DFT results

According to DFT-PBEsol, the (11-20) surface of RhAl3S6 (space group R-3) (9.0 Å film) has a calculated smallest direct gap of 0.541 eV. At the vdW-DF2 level, a (11-20) surface slab of KCuCl<sub>2</sub> (~10 Å thick, indexed on the ordered crystal's axes, outermost K replaced by Rb) shows a calculated smallest direct gap of 2.884 eV. According to DFT-PBEsol, the (11-20) face of Ga<sub>2</sub>AlB<sub>2</sub>As<sub>5</sub> (space group R3m) (7.5-Å-thick slab) has a calculated smallest direct gap of 1.038 eV. At the DFT-PBEsol level, the (010) surface of CdZn3Se2Te2 (space group Cm) (10.5 Å film) shows a calculated smallest direct gap of 1.560 eV. At the GW (G0W0 from r²SCAN) level, the (100) face of ZrTiO<sub>4</sub> (space group P-42<sub>1</sub>m) (7.1-Å-thick slab) shows a calculated smallest direct gap of 5.156 eV. When bulk ZrTiO4 (alloy, Pbcn) is measured, the band gap is 3.65 eV (diffuse reflectance at room temperature). According to HISS+SOC, the (001) face of Sn<sub>4</sub>OF<sub>6</sub> (space group P2<sub>1</sub>2<sub>1</sub>2<sub>1</sub>) (8.0-Å-thick slab) has a calculated smallest direct gap of 5.099 eV. According to DFT-HSE06, the (001) face of ScGa<sub>2</sub>AlO<sub>6</sub> (space group C2/c) (10.3-Å-thick slab) has a calculated smallest direct gap of 4.386 eV. At the DFT-r2SCAN level, the (11-20) face of In<sub>3</sub>AlSb<sub>4</sub> (space group P3m1) (4.5-Å-thick slab) shows a calculated smallest direct gap of 1.671 eV.